Simulation summary

WMnCo₂P₂ [Pmn2₁, #31], (100)-oriented surface, slab thickness = 7.1 Å by r²SCAN -> net magnetic moment 0.7 μB/atom
Na₂TaNbO₆ [R3, #146] by GGA-PBE -> shear modulus (Hill average) 38.32 GPa, Young's modulus (Hill average) 98.81 GPa, highest zone-centre vibration of the computed cell 766.4 cm⁻¹, energy of mixing from NaNbO3 and NaTaO3 in the R-3 structure 1.280 meV/atom, Poisson's ratio (Hill average) 0.289, longitudinal speed of sound in a polycrystal 4.992 km/s
η-Hf3N2 [R-3m] by GGA-PBE -> lattice constant a 3.223 Å, lattice constant c 23.37 Å, density 13.35 g/cm³, mean distance to the nearest neighbour 2.276 Å, shortest distance between two atoms 2.263 Å; vs experimental value: a = 3.206, c = 23.26 Å (ε, X-ray powder diffraction)
NbWO4 [I-4m2], (100) surface, 8.0 Å film by RPBE (remark: doubtful: it includes the strain energy of another functional's geometry) -> surface energy 1.1 J/m2
boron phosphide [Imm2, #44], neutral boron vacancy, 32-atom supercell at -1.2% (110) epitaxial strain by PW91 (remark: doubtful: the moment doesn't fit the electron count, so bands are partly filled on this k-mesh) -> net spin moment of the cell 1.669 μB, largest spin moment on one atom 0.274 μB
MnCoPtNi [Pmm2, #25], (110)-oriented surface, slab thickness = 6.4 Å by GGA-PBEsol -> density of states within about 0.2 eV of the Fermi level 1.152 states/eV per atom, spin polarisation near the Fermi level -43.10 %, largest spin moment on one atom 3.684 μB
Si₄Ge₃C [P4̄3m, #215] by optB88-vdW -> density of states within about 0.4 eV of the Fermi level 0.086 states/eV per atom
titanium dioxide, film with its surfaces parallel to the (100) planes, with a thickness of about 12 Å by HSEsol -> ionization energy 7.1 eV
SnSSe [P21/m], sheet, 2 layers by PBE+D3(BJ) -> cleavage energy 0.3 J/m2
alpha-quartz germanium dioxide by GGA-PBEsol -> lattice constant a 4.977 Å, lattice constant c 5.685 Å; vs experimental value: a = 4.987, c = 5.652 Å (alpha-quartz type, 300 K, diffraction)
InGa₃Sb₄ [P4̄3m, #215] by PBE+D3(BJ) (remark: doubtful: it includes the strain energy of another functional's geometry) -> energy of mixing from InSb and GaSb in the F-43m structure 12.96 meV/atom
ZrTa5C6 [C2/m], (100) surface, 9.6 Å film by r²SCAN (remark: doubtful: it includes the strain energy of another functional's geometry) -> surface energy 3.6 J/m2